r2SCAN gives a (100)-oriented cubic LuPtSn surface in F-43m a work function φ of 4.20 eV. r2SCAN gives a (21-30)-oriented hexagonal BaPd surface in P63/mmc a work function φ of 2.23 eV. r2SCAN+rVV10 predicts that a (0001)-oriented rhombohedral Zr2Te3 surface in R-3 has a work function φ of 3.51 eV. r2SCAN predicts that a (210)-oriented cubic Ta3Nb surface in Pm-3n has a work function φ of 3.96 eV. r2SCAN predicts that a (101)-oriented tetragonal Zr5Zn4 surface in I4/mmm has a work function φ of 3.89 eV. r2SCAN predicts that the (131) surface of Na7Ca2Pd in Cmcm has a work function φ of 2.85 eV. r2SCAN predicts that a (10-12)-oriented hexagonal Ta2CuZn3 surface in P63/mmc has a work function φ of 4.26 eV. r2SCAN gives a (10-11)-oriented hexagonal Tc surface in P63/mmc a work function φ of 4.54 eV. PBEsol predicts that the (111) surface of Sc3ZnO in Pm-3m has a work function φ of 4.12 eV. PBEsol gives a (0001)-oriented hexagonal NbSe2 surface in P63/mmc a work function φ of 5.62 eV. In experiments on NbSe2 (P63/mmc), the work function is 5.9 eV. r2SCAN gives a (01-15)-oriented rhombohedral RbSn2P2 surface in R-3m a work function φ of 3.82 eV. r2SCAN predicts that a (100)-oriented orthorhombic Co2CdIn5 surface in Cccm has a work function φ of 3.80 eV. r2SCAN predicts that a (111)-oriented cubic NiIr3 surface in Pm-3m has a work function φ of 5.33 eV. r2SCAN predicts that the (111) surface of YSiF in P4/nmm has a work function φ of 2.56 eV. r2SCAN gives a (10-11)-oriented rhombohedral Ca2Mg2Cu6Zn9 surface in R-3m a work function φ of 3.55 eV. r2SCAN gives a (11-20)-oriented rhombohedral MoZnGa3 surface in R-3m a work function φ of 4.07 eV. r2SCAN predicts that the (311) surface of PrOs2 in Fd-3m has a work function φ of 3.44 eV. r2SCAN+rVV10 predicts that a (0001)-oriented trigonal La4Te3I2 surface in P-3m1 has a work function φ of 3.73 eV. r2SCAN gives the (10-12) surface of YAs in P63/mmc a work function φ of 2.89 eV. r2SCAN gives a (100)-oriented orthorhombic Ni3Si2 surface in Cmcm (no spin) a work function φ of 4.92 eV. r2SCAN predicts that a (101)-oriented tetragonal YbW4C4 surface in I4/m has a work function φ of 3.76 eV. r2SCAN+rVV10 predicts that a (137)-oriented orthorhombic PtTe8 surface in Fmmm has a work function φ of 4.62 eV. r2SCAN predicts that a (211)-oriented cubic Ca3SbO surface in Pm-3m has a work function φ of 2.82 eV. r2SCAN predicts that the (001) surface of KAu2Tl in Pmma has a work function φ of 2.72 eV. r2SCAN gives the (100) surface of Zr4N3 in I4/mmm a work function φ of 2.70 eV. r2SCAN predicts that a (10-14)-oriented rhombohedral MgTaN2 surface in R-3m has a work function φ of 2.50 eV. r2SCAN gives a (001)-oriented orthorhombic MoSi2 surface in Fddd a work function φ of 4.15 eV. When MoSi2 (I4/mmm) is measured, the work function is 4.73 eV. r2SCAN predicts that a (110)-oriented orthorhombic MgAuGa surface in Pnma has a work function φ of 4.09 eV. r2SCAN gives a (10-14)-oriented hexagonal Ti3SiC2 surface in P63/mmc a work function φ of 4.51 eV. As measured, Ti3SiC2 (P63/mmc) has a work function of 5.07 eV. r2SCAN gives the (111) surface of Y2NiIr in Fm-3m (no spin) a work function φ of 3.03 eV. PBEsol gives the (201) surface of HoScMg in Pnma a work function φ of 3.28 eV. r2SCAN predicts that a (110)-oriented tetragonal HfTiN2 surface in P4/mmm has a work function φ of 2.29 eV.